Calculated properties

We ran DFT-r2SCAN on tetragonal HfNbCr2Mo4 (P4/mmm) and found that its V/N is 15 A^3/atom. When orthorhombic NaV2F7 (Cmmm) is calculated with PBE+U, the V/N is 13 A^3/atom. When rhombohedral Ga2Bi2Te3 (R-3m) is calculated with PBE+D3(BJ), the V/N is 28 A^3/atom. We ran GFN1-xTB (tight binding) on Sn5GeSi2 (Cm) and found that its V/N is 29 A^3/atom. When tetragonal NaCuO (P4/mmm) is calculated with DFT-PBEsol, the V/N is 14 A^3/atom. In experiments on NaCuO (I4/m), the volume is 15.31 Å³/atom (diffraction). When Se2S (C2) (-3% biaxial strain in the (001) plane) is calculated with PBE+D3(BJ), the V/N is 23 A^3/atom. We ran PET-OMat-S (machine-learned potential) on tetragonal CdZn2P2 (P-42m) (at 15 GPa) and found that its V/N is 18 A^3/atom. When tetragonal ZrMn4Al8 (I4/mmm) is calculated with PET-OMat-S (machine-learned potential), the V/N is 14 A^3/atom. When tetragonal Pb2SSe (P4/nmm) (-1.6% uniaxial strain along [001]) is calculated with CHGNet 0.3.0 (machine-learned potential), the V/N is 29 A^3/atom. When CdI2-type HfS2 is calculated with optB88-vdW, the V/N is 22 A^3/atom. When tetragonal NaAgB2Se4 (I422) (at 4 GPa) is calculated with PET-OMAD-S (machine-learned potential), the V/N is 17 A^3/atom. When rhombohedral Al4C2Sn (R3m) is calculated with DFT-PBE, the V/N is 16 A^3/atom. We ran DFT-PBE on Cd3Hg2S3Se2 (R3m) (-0.5% biaxial strain in the (0001) plane) and found that its V/N is 28 A^3/atom. We ran DFT-PBEsol on orthorhombic W3C (Pnma) (-0.8% biaxial strain in the (010) plane) and found that its V/N is 13 A^3/atom. We ran PET-MAD-S 1.6 (machine-learned potential) on calcite (CaCO3) and found that its V/N is 12 A^3/atom. In experiments on it, the volume is 12.27 Å³/atom (diffraction). We ran PET-MAD-S 1.6 (machine-learned potential) on trigonal Cs2TiWCl6 (P-3m1) and found that its V/N is 27 A^3/atom. We ran revTPSS on wurtzite SnC (P63mc) and found that its V/N is 16 A^3/atom. We ran DFT-PBEsol on omeiite (OsAs2) (Pnnm) and found that its V/N is 17 A^3/atom. In experiments on it, the volume is 16.82 Å³/atom (diffraction). When monoclinic Mg2CdZnO4 (Pm) is calculated with DFT-PBE, the V/N is 13 A^3/atom. We ran PET-OMat-S (machine-learned potential) on monoclinic Ta3Co8Al (C2/m) and found that its V/N is 12 A^3/atom. When tetragonal NaMgAs (P4/nmm) is calculated with DFT-PBE, the V/N is 23 A^3/atom. In experiments on it, the volume is 23.18 Å³/atom (diffraction). When monoclinic TaVO5 (P21/m) (at 6 GPa) is calculated with DFT-PBEsol, the V/N is 12 A^3/atom. Experimentally, TaVO5 (Pnma) at ambient pressure has a volume of 16.19 Å³/atom (diffraction). When trigonal W3ZrSSe7 (P3m1) is calculated with PBE+D3(BJ), the V/N is 20 A^3/atom. When trigonal Ga2Al2N3Sb (P3m1) is calculated with DFT-PBE, the V/N is 15 A^3/atom. When half-Heusler LuNiBi (F-43m) is calculated with DFT-r2SCAN, the V/N is 21 A^3/atom. We ran DFT-PBE on monoclinic Ag2TaNbO6 (C2) and found that its V/N is 17 A^3/atom. When tetragonal InScN2 (I-42d) is calculated with DFT-PBE, the V/N is 16 A^3/atom. When Ta2WMoC4 (Amm2) (-3% biaxial strain in the (010) plane) is calculated with PET-OMat-S (machine-learned potential), the V/N is 11 A^3/atom. We ran SevenNet-0 (machine-learned potential) on cubic ScFeS3 (Pm-3m) and found that its V/N is 16 A^3/atom. We ran DFT-PBEsol on SrPbTi2O6 (I-42m) (-0.5% biaxial strain in the (001) plane) and found that its V/N is 12 A^3/atom. We ran DFT-PBE on orthorhombic CuZnAlSb2 (Pmmm) and found that its V/N is 22 A^3/atom. When α-PbO2-type GeO2 (Pbcn) is calculated with r2SCAN+rVV10, the V/N is 9 A^3/atom. When GeO2 (P42/mnm) is measured, the volume is 9.26 Å³/atom (diffraction).